First-principles data

At the PBEsol level, rhombohedral ordered Ga₀.₅Al₀.₅N in #166 shows a cell length a of 2.924 Å, a lattice parameter c of 14.33 Å, a ρ of 5.856 g/cm³, a mean distance to the closest neighbouring atom of 2.054 Å, a shortest N–X distance (X in the first shell) of 2.040 Å and a distance from nitrogen to the furthest atom in its first coordination sphere of 2.097 Å.
In the lab, Cs2AgSbCl6 (Fm-3m) shows a = 10.713 Å (powder X-ray diffraction). According to PBEsol, caesium silver antimony chloride double perovskite in #225 has a ρ of 3.987 g/cm³, a mean distance to the closest neighbouring atom of 2.859 Å, a cell length a of 10.57 Å and an average distance from the Sb site to its 6 nearest neighbors of 2.639 Å.
In the lab, SiO2 (P42/mnm) shows a bulk modulus of 300 GPa (stishovite, adiabatic, derived from shock data, shock Hugoniot data). At the PBEsol level, stishovite (silicon dioxide) shows a K_0 of 295 GPa.
In the lab, BAs (F-43m) at ambient pressure shows a density of 5.22 g/cm³. In the lab, BAs (cubic, F-43m) at ambient pressure shows a = 4.777 Å (298 K). According to PBEsol, cubic boron monoarsenide in #216 (P = 8 GPa) has a cell length a of 4.688 Å, a ρ of 5.529 g/cm³, a mean distance to the closest neighbouring atom of 2.030 Å, a shortest As–X distance (X in the first shell) of 2.030 Å, a distance from arsenic to the furthest atom in its first coordination sphere of 2.030 Å and a ΔV/V of -5.012 %.
According to r²SCAN, tetragonal NiRu in #123 has an average DOS within approximately ±0.2 eV of the Fermi level of 1.176 states/eV per atom and a mean Fermi speed of 4.295 10⁵ m/s.
Experimentally, LiBr (Fm-3m) has a bulk modulus of 23 GPa (298 K). According to PBEsol, LiBr in F-43m has a K_0 of 21 GPa.
According to PBEsol, cubic AgCu₃I₄ in #215 has a Voigt–Reuss–Hill shear modulus of 12.76 GPa, a polycrystalline Young's modulus (Hill) of 34.96 GPa, a maximum phonon frequency at Γ (simulation cell) of 151.0 cm-1, a mixing enthalpy with respect to F-43m CuI and F-43m AgI of 10.00 meV per atom, a Poisson's ratio from the Hill-averaged bulk and shear moduli of 0.370 and a longitudinal sound velocity v_l (polycrystalline) of 3.215 km/s.
According to RPBE, tetragonal Al₂BN₃ in #119 has a volume of 9.1 Å^3/atom.